Calculated properties

vdW-DF-cx run on BiIn₂LiS₂ (I-4m2) finished: formation energy from the elements = -0.58 eV per atom
SCAN run on AlMg₄ (Immm) (remark: doubtful: it includes the strain energy of another functional's geometry) finished: formation energy from the elements = 0.02 eV per atom
PET-MAD-S 1.6 (machine-learned potential) run on ordered Sn₀.₅Si₀.₃₇₅Ge₀.₁₂₅ (Cm) finished: formation energy from the elements = 0.11 eV per atom
r2SCAN-L run on Ir₆MoV (Fm-3m) (remark: doubtful: it includes the strain energy of another functional's geometry) finished: formation energy from the elements = -0.38 eV per atom
r2SCAN run on RuMo₂Ti (I4/mmm) finished: formation energy from the elements = -0.25 eV per atom
SCAN run on SrLiAs (P4/nmm) (remark: doubtful: it includes the strain energy of another functional's geometry) finished: formation energy from the elements = -1.17 eV per atom
HSE06 run on ZrPt2Cu (I4/mmm) finished: formation energy from the elements = -0.98 eV per atom
HSE06 run on ZnLa₇ (Fm-3m) (remark: doubtful: it includes the strain energy of another functional's geometry) finished: formation energy from the elements = 0.00 eV per atom
mBEEF run on Sc₂HgSe₄ (P-42m) finished: formation energy from the elements = -1.18 eV per atom
BLYP run on CdPb₄Se₅ (I4/m) finished: formation energy from the elements = -0.58 eV per atom
PBEsol run on FeCr₂ (Cmcm) finished: formation energy from the elements = 0.12 eV per atom
HSE06 run on c-boron nitride (remark: doubtful: it includes the strain energy of another functional's geometry) finished: formation energy from the elements = -1.29 eV per atom [observed: formation enthalpy -266.9 kJ/mol, or -1.383 eV/atom (powder, 298.15 K, fluorine bomb calorimetry)]
PET-MAD-S 1.6 (machine-learned potential) run on ordered GaP₀.₄Sb₀.₆ (Imm2) finished: formation energy from the elements = -0.30 eV per atom
PET-MAD-S 1.6 (machine-learned potential) run on NaClF6 (R-3) finished: formation energy from the elements = -1.19 eV per atom
PBEsol run on Ga₃As₂Sb (Cmc2₁) finished: formation energy from the elements = -0.22 eV per atom
r2SCAN run on AgAu₃ (Pmm2) finished: formation energy from the elements = -0.04 eV per atom
SCAN+rVV10 run on potassium metagallate (P6₃/mmc) finished: formation energy from the elements = -1.99 eV per atom
PET-OMAD-S (machine-learned potential) run on MoAl5 (Amm2) finished: formation energy from the elements = -0.09 eV per atom
PBEsol run on TiCdK₂O₄ (I-4) finished: formation energy from the elements = -2.09 eV per atom
HSE06 run on Mo5W4 (P-3m1) finished: formation energy from the elements = -0.01 eV per atom
PBEsol+D3 run on MgCa₄S₅ (Immm) (remark: doubtful: it includes the strain energy of another functional's geometry) finished: formation energy from the elements = -2.13 eV per atom
HSE06 run on CuCoBa₄O₆ (C2/m) finished: formation energy from the elements = -2.13 eV per atom
rVV10 run on HfZrS3Te (Cm) finished: formation energy from the elements = -1.46 eV per atom
PBEsol run on HgSr₂O₃ (R-3m) finished: formation energy from the elements = -2.11 eV per atom